Simulation summary

ZrNiCuAl (F-43m), Pb substituting for Al, 1 in 8 by GGA-PBEsol => DOS near E<sub>F</sub> (about ±0.4 eV) 0.420 states/eV per atom
Pd<sub>8</sub>CdGa<sub>3</sub> (P1) by GGA-PBEsol => DOS near E<sub>F</sub> (about ±0.4 eV) 0.319 states/eV per atom, mixing energy relative to Pd<sub>2</sub>Cd and Pd<sub>2</sub>Ga in the C2/m structure 0.780 meV atom⁻¹
TaW3S4Se4 (Cm), As substituting for Se (site 4 of 4), 1 in 8 by HISS => DOS near E<sub>F</sub> (about ±0.4 eV) 0.181 states/eV per atom
Ba2CuGe3 (Fmmm) by DFT-LDA => DOS near E<sub>F</sub> (about ±0.4 eV) 0.390 states/eV per atom
Mo3CAs (Cmcm) by DFT-LDA => DOS near E<sub>F</sub> (about ±0.4 eV) 0.728 states/eV per atom
MnGaAl (P4<sub>2</sub>/mmc), neutral Ga<sub>Mn</sub>, 24 atoms per supercell by GGA-PBEsol => DOS near E<sub>F</sub> (about ±0.4 eV) 0.525 states/eV per atom, spin polarization near E<sub>F</sub> 1.94 %, total spin magnetic moment of the cell 5.219 μ_B, largest single-site spin moment (m<sub>max</sub>) 1.271 μ_B
Ir<sub>2</sub>Cu<sub>2</sub>SO<sub>5</sub> (Cm) by DFT-LDA => DOS near E<sub>F</sub> (about ±0.4 eV) 0.576 states/eV per atom
La<sub>4</sub>GeP<sub>2</sub>Se (P2/m), neutral O<sub>i</sub>, 32 atoms per supercell by DFT-LDA => DOS near E<sub>F</sub> (about ±0.4 eV) 0.303 states/eV per atom
SrPdAuSn<sub>2</sub> (Cmme), Sb<sub>Sn</sub> (4-fold site), 1 of 12 replaced by GGA-PBEsol => DOS near E<sub>F</sub> (about ±0.4 eV) 0.428 states/eV per atom
AgSbSeS2 (Cm) by vdW-DF3-opt1 => DOS near E<sub>F</sub> (about ±0.4 eV) 0.420 states/eV per atom
WMoSi<sub>2</sub> (P4mm), neutral W<sub>Si</sub> (next to 2 Mo, 8 Si and 4 W), 32 atoms per supercell by r²SCAN => DOS near E<sub>F</sub> (about ±0.4 eV) 0.362 states/eV per atom
CrCoGe (P6<sub>3</sub>/mmc) by GGA-PBEsol => DOS near E<sub>F</sub> (about ±0.4 eV) 1.056 states/eV per atom, spin polarization near E<sub>F</sub> 26.85 %, largest single-site spin moment (m<sub>max</sub>) 1.644 μ_B
RuIr<sub>6</sub>Ga (P4/mmm) by GGA-PBEsol => DOS near E<sub>F</sub> (about ±0.4 eV) 0.695 states/eV per atom
Mg<sub>3</sub>Ag<sub>2</sub>Ga<sub>4</sub>Al<sub>2</sub> (P-3m1), neutral V<sub>Ga</sub> (10-fold site), 44 atoms per supercell by GGA-PBEsol => DOS near E<sub>F</sub> (about ±0.4 eV) 0.275 states/eV per atom
Hf2S (P63/mmc), Y substituting for Hf, 1 in 16 by DFT-LDA => DOS near E<sub>F</sub> (about ±0.4 eV) 0.434 states/eV per atom
HfCo<sub>6</sub>As<sub>4</sub> (P-6m2) by DFT-LDA => DOS near E<sub>F</sub> (about ±0.4 eV) 0.744 states/eV per atom
LaRuGe<sub>3</sub> (I4mm), neutral V<sub>Ge</sub> (5-fold site), 25 atoms per supercell by r²SCAN+D3(BJ)+SOC => DOS near E<sub>F</sub> (about ±0.4 eV) 0.460 states/eV per atom
Y<sub>7</sub>RuI<sub>12</sub> (R-3), Sc<sub>Y</sub> (6-fold site), 1 of 14 replaced by r²SCAN => DOS near E<sub>F</sub> (about ±0.4 eV) 0.377 states/eV per atom, spin polarization near E<sub>F</sub> -22.89 %, total spin magnetic moment of the cell 3.991 μ_B, largest single-site spin moment (m<sub>max</sub>) 0.679 μ_B
scheelite-type potassium tetraoxoruthenate(VII) by GGA-PBEsol => DOS near E<sub>F</sub> (about ±0.4 eV) 0.600 states/eV per atom, spin polarization near E<sub>F</sub> 40.34 %, largest single-site spin moment (m<sub>max</sub>) 0.409 μ_B [measured: ordered moment 0.57 μB (for Ru, estimated from a single weak magnetic reflection, at 3.5 K, by neutron diffraction, on a powder)]
MgIrO4 (P21/c) by OFR2 => DOS near E<sub>F</sub> (about ±0.4 eV) 0.660 states/eV per atom
Mo2CoNi (P4/mmm), neutral Ni vacancy, 32-atom cell by r²SCAN => DOS near E<sub>F</sub> (about ±0.4 eV) 0.770 states/eV per atom, spin polarization near E<sub>F</sub> 10.27 %, total spin magnetic moment of the cell 7.387 μ_B, largest single-site spin moment (m<sub>max</sub>) 1.371 μ_B
SrAgSi (P6<sub>3</sub>/mmc), Ba<sub>Sr</sub>, 1 of 8 replaced by HSE => DOS near E<sub>F</sub> (about ±0.4 eV) 0.543 states/eV per atom
Au3InSnBi (R3), neutral In-on-Bi antisite, 24-atom cell by r²SCAN => DOS near E<sub>F</sub> (about ±0.4 eV) 0.405 states/eV per atom
Nb3Br8, W substituting for Nb in a sheet, 1 in 9 by SOGGA (remark: doubtful: the average over energy may be far from the value at the Fermi level itself, and can even change the other way) => DOS near E<sub>F</sub> (about ±0.4 eV) 0.235 states/eV per atom